Calculated properties

When Au3Cu2Ag3 (#115) is calculated with DFT-PBE, the mean atomic volume is 16 Å3/atom. When ordered Sc0.6In0.4N (#12) ([001] axis strained uniaxially by +1%) is calculated with DFT-PBEsol, the mean atomic volume is 12 Å3/atom. When Cs2Zn3N2Se (#191) (under 1.5 GPa pressure) is calculated with DFT (LDA), the mean atomic volume is 26 Å3/atom. We ran rigid-ion Morse (force field) on tetragonal BaTiO3 (#99) ((110) plane strained biaxially by -2%) (remark: doubtful) and found that its mean atomic volume is 12 Å3/atom. Measurements on unstrained BaTiO3 (P4mm) find a volume of 12.86 Å³/atom (diffraction). When Ti2NbVO8 (#47) is calculated with DFT (LDA), the mean atomic volume is 10 Å3/atom. We ran DFT-PBE on Sc3Fe4Ge2Si2 (#71) and found that its mean atomic volume is 15 Å3/atom. We ran DFT (LDA) on NbP (#225) and found that its mean atomic volume is 16 Å3/atom. When Ag6InSn (#123) is calculated with DFT (LDA), the mean atomic volume is 18 Å3/atom. We ran DFT-PBE on CuInO2 (#156) and found that its mean atomic volume is 14 Å3/atom. In the lab, CuInO2 (R-3m) shows a volume of 13.60 Å³/atom (diffraction). When ordered ZnS0.6Se0.4 (#160) is calculated with PET-MAD-S 1.6+D3(BJ) (machine-learned potential), the mean atomic volume is 20 Å3/atom. When ordered Hf0.75Zr0.25O2 (#38) ([100] axis strained uniaxially by -0.8%) is calculated with PET-OMat-S (machine-learned potential), the mean atomic volume is 11 Å3/atom. When ordered Cd0.4Hg0.6S0.6Se0.4 (#160) is calculated with DFT-PBEsol, the mean atomic volume is 27 Å3/atom. We ran PET-OMat-S (machine-learned potential) on Nb3WC2 (Cm) (+0.5% uniaxial strain along [001]) and found that its mean atomic volume is 14 Å3/atom. We ran MACE-MPA-0 (machine-learned potential) on Sn2PbSi5 (#8) and found that its mean atomic volume is 26 Å3/atom. When Hf2Nb3N5 (#166) is calculated with DFT-PBE, the mean atomic volume is 11 Å3/atom. We ran DFT-PBE on Ga2AlAs2Sb (#8) ([001] axis strained uniaxially by -0.75%) and found that its mean atomic volume is 26 Å3/atom. We ran DFT-PBE on Ga3Al2Sb5 (I-4m2) and found that its mean atomic volume is 30 Å3/atom. When fcc CoH is calculated with PET-OMat-S (machine-learned potential), the mean atomic volume is 6 Å3/atom. When rhombohedral CdSnO3 ([0001] axis strained uniaxially by +0.8%) is calculated with PET-OMAD-S+D3(BJ) (machine-learned potential), the mean atomic volume is 13 Å3/atom. When Ga6PN5 (P31m) (+0.5% biaxial strain in the (0001) plane) is calculated with MACE-MPA-0 (machine-learned potential), the mean atomic volume is 13 Å3/atom. When TiSiO4 (#216) is calculated with DFT-r2SCAN, the mean atomic volume is 20 Å3/atom. We ran DFT-PBEsol on CuFeSe2 (#166) (initialized in the R-3m phase) and found that its mean atomic volume is 16 Å3/atom. In the lab, CuFeSe2 (P-42c) shows a volume of 21.12 Å³/atom (diffraction). When PbGe (#216) is calculated with DFT-r2SCAN, the mean atomic volume is 32 Å3/atom. When Pt2Cu3Al5 (#123) ((001) plane strained biaxially by -1.5%) is calculated with DFT-r2SCAN, the mean atomic volume is 14 Å3/atom.